DFT results

MACE-MPA-0 (machine-learned potential) gives Bi2Ca (Cmcm) a cell volume per atom of 32.0 Å³ per atom. In experiments on it, the volume is 30.82 Å³/atom (diffraction).
HSE06@PBE gives an atomically thin sheet of gallium monosulfide (bilayer, 180° twist, S on top of Ga) an electron affinity (EA) of 3.67 eV.
DFT-r2SCAN gives PtSe4Sn (C2/m) (remark: doubtful: it includes the strain energy of another functional's geometry) a formation energy of -0.43 eV per atom.
PET-OMAD-S (machine-learned potential) predicts that tantalum diphosphide (C2/m) has a formation energy of -0.78 eV per atom.
PET-OMAD-S (machine-learned potential) predicts that Ba4BiSb (I4mm) (1 + 1 superlattice) has a Debye characteristic temperature from elastic data of 147.5 K.
PET-MAD-S 1.6 (machine-learned potential) gives C2TaTiVW (Pm) (superlattice, 1/1 stacking) a formation energy of -0.59 eV per atom.
DFT-PBE predicts that Co4Mn2SbTi (P4/nmm) (superlattice, 2/2 stacking) has a computed Eg of 0.00 eV.
DFT-PBE predicts that NbO8TaY2 (P1) (superlattice, 1/1 stacking) has a mh* (harmonic average over directions) of 1.906 m_0.